Simulation summary

SevenNet-0 (machine-learned potential) gives a bismuth dopant on a silicon site in Fe1 Si2 (space group P4/mmm) (substituted fraction x = 1/16) a ΔE_sub of 2.82 eV. r2SCAN+rVV10+SOC gives Al4 Sc1 Ta1 (space group F-43m) a DOS within ~0.4 eV of EF of 0.270 states/eV per atom. r²SCAN predicts that a neutral niobium antisite on the tantalum site in ordered Ta0.5Nb1.5C (space group Pmn21) (simulation box of 24 atoms) has a DOS within ~0.4 eV of EF of 0.331 states/eV per atom. r2SCAN+rVV10 gives the (110) surface of PbZrF6 (space group Cmme) (6.2 Å film) an ionization potential (IP) of 8.55 eV. PBEsol predicts that a silicon dopant on an antimony site (8-fold site) in Rb1 Sb1 (space group P21/c) (substituted fraction x = 1/16) has a total spin moment ms of the cell of 1 μB and a maximum spin magnetic moment on a single atom of 0.234 μB. PBEsol predicts that a ruthenium dopant on a copper site in CuMoO4-III (space group P-1) (substituted fraction x = 1/4) (remark: not the ground state) has a unit cell dimension a of 4.576 angstrom, a b-axis lattice constant of 4.908 angstrom, a length of lattice vector c of 5.664 angstrom, an average of the 4 shortest interatomic distances from the doping site of 1.964 angstrom and a ΔV_atom/V_atom of -3.517 %. MS-PBEl gives a neutral Ti-on-Nb antisite (site 2 of 2) in TiNb (space group I4/mmm) (32-atom cell) a DOS within ~0.4 eV of EF of 1.581 states/eV per atom. HSE12s predicts that the Au3 K1 Sn3 (100) surface (space group Pmmn) (thickness t = 11.6 Å) (remark: doubtful: it includes the strain energy of another functional's geometry) has a surface energy per unit area of 0.46 J m-2. PBEsol+DMFT gives Co2 Ga1 Nb1 (space group Fm-3m) a largest local d moment surviving at long times in the paramagnet of 0.581 μB and a maximum equal-time d-shell moment of 1.697 μB. r2SCAN+rVV10 gives Cu3 Ir4 Ni3 Pt4 (space group P1) a cell volume per atom of 13.1 A^3/atom. HSE06 predicts that Al1 Mo4 Nb5 (space group P4/mmm) (remark: doubtful: it includes the strain energy of another functional's geometry) has an enthalpy of formation of -0.18 eV/atom. r²SCAN predicts that a magnesium dopant on a tin site in Ir1 Sn1 (space group P-3m1) (substituted fraction x = 1/18) has a DOS within ~0.4 eV of EF of 0.404 states/eV per atom. PET-MAD-S 1.6 (machine-learned potential) gives Si substituting for C in MgHf2C (space group R-3m) (1 in 13) a ΔE_sub of 2.74 eV. rev-vdW-DF2 predicts that the B19 VPt (001) surface (thickness t = 19.0 Å) has a calculated band gap Eg of 0.00 eV. HSE06 gives the Ag1 Al1 Cd2 Se4 (100) surface (space group I-42m) (thickness t = 12.0 Å) an E_vac − E_CBM of 4.72 eV. HSEsol gives HgO (space group C2/c) a calculated widest gap in the density of states around EF of 2.490 eV and a calculated energy gap between occupied and unoccupied states of 2.490 eV. In the lab, HgO (Pnma) shows a band gap of 2.2 eV (at an unstated temperature). r2SCAN+D3(BJ)-ATM gives a neutral P interstitial in La5PSe4 (space group I4/mmm) (30-atom cell) a DOS within ~0.4 eV of EF of 0.398 states/eV per atom. PBEsol predicts that B2 C1 Co2 Gd1 (space group I4/mmm) has a magnetic moment per atom of 1.13 μB/atom. PBEsol predicts that Ag1 Ti2 Zr3 (space group P4/mmm) has a lowest zone-centre optic mode frequency (negative when imaginary) of 75.80 cm^-1. HSE06 gives the Mo6 Nb5 Ta1 (001) surface (space group Immm) (thickness t = 6.8 Å) (remark: doubtful: it includes the strain energy of another functional's geometry) a surface energy per unit area of 3.00 J m-2. r²SCAN gives a neutral zinc-site vacancy (next to 2 Co) in Co1 Zn4 Zr1 (space group Pmma) (simulation box of 24 atoms) a DOS within ~0.4 eV of EF of 0.543 states/eV per atom. PBEsol gives the (001) surface of AgCuO2 (space group P21/c) (4.8 Å film) an average distance from each atom to its closest neighbor of 1.870 angstrom, a geometric slab thickness excluding atomic radii of 3.643 angstrom and a shortest nearest-neighbor distance of 1.790 angstrom. BEEF-vdW gives the Au3 In2 Pd1 (100) surface (space group C2/m) (thickness t = 11.9 Å) a vacuum work function of 4.59 eV. HSE06 gives Au1 Rb1 S2 (space group P4/mbm) a cell volume per atom of 27.4 A^3/atom.